Calculations on V on Al's site in BaAl(BO3)F2 [P-62c] with r2SCAN with HSE06 band edges yield a (-1/-2) defect level above the top of the valence band of 8.08 eV and a (-1/-2) defect level below the bottom of the conduction band of 0.23 eV. Calculations on a native N interstitial (N_i) in wurtzite-derived Zn3WN4 (equilibrated with the crystal's decomposition phases) with r2SCAN with HSE06 band edges (remark: further charges may be stable) yield a formation energy at the VBM for charge state +3 of 1.51 eV. Calculations on the 197Au Mössbauer parameters of Ca4AuGe3 [Pmm2] with r²SCAN yield a Mössbauer quadrupole splitting of gold of 3.66 mm/s, a Vzz(Au) of 31.2 ×10²¹ V/m² and an asymmetry parameter of the electric field gradient at Au of 0.81. Calculations on YInSe3 [R3m] with r2SCAN+rVV10 yield a vibrational free energy at 200 K of -4 meV per atom. With G0W0 from PBE, we obtain for kesterite Cu2ZnGeS4 (at the r2SCAN geometry) a calculated band gap of 1.8 eV. In experiments on Cu2ZnGeS4 (I-4), the band gap is 2.11 eV (10 K, optical transmission). With r2SCAN+SOC, we obtain for Ni14GaSi [P4/mmm] a magnetocrystalline anisotropy coefficient of 0.19 MJ/m³, a MCA energy of 0.017 meV per magnetic atom, a μ₀H_K of 0.87 T, a hardness parameter κ of 0.88 and a theoretical (BH)_max of 63 kJ/m³. Calculations on substitutional N on the O site (N_O) in Ge3O4 [P4_2/mbc] (8h site at (0.1, 0.62, 0)) with r2SCAN with HSE06 band edges (remark: further charges may be stable) yield a (0/-1) defect level above the top of the valence band of 0.93 eV and a (0/-1) defect level below the bottom of the conduction band of 2.25 eV. Calculations on NbMnGe [P-62m] with r2SCAN+SOC yield a magnetocrystalline anisotropy coefficient of -0.53 MJ/m³ and a MCA energy of -0.15 meV per magnetic atom.